DFT results

Mg10FeO11 in P-1
functional: r2SCAN+U
bulk elastic modulus: 168 GPa

LaAuZn in #62
functional: r²SCAN
bulk elastic modulus: 66 GPa

t-lithium iron(III) oxide in #33
functional: r2SCAN+U
bulk elastic modulus: 88 GPa
observed: LiFeO2 (disordered rock salt, Fm-3m): bulk modulus 152.8 GPa (300 K, synchrotron powder XRD)

Zr2Zn2Ga in #65
functional: r²SCAN
bulk elastic modulus: 115 GPa

LaMgMnSi2 in #119
functional: r²SCAN
bulk elastic modulus: 78 GPa

CaMgTi2O6 in #146
functional: r²SCAN
bulk elastic modulus: 159 GPa

Co3Pt in #44
functional: r²SCAN
bulk elastic modulus: 229 GPa

Sc4Mg3Co2 in #10
functional: r²SCAN
bulk elastic modulus: 55 GPa

Ca5Pd2Si in #140
functional: r²SCAN
bulk elastic modulus: 42 GPa

Ca3Ni4Zn4 in I-43m
functional: r²SCAN
bulk elastic modulus: 78 GPa

NiGaAl4 in #141
functional: r²SCAN
bulk elastic modulus: 101 GPa

Pt9In2Sb in #123
functional: r²SCAN
bulk elastic modulus: 218 GPa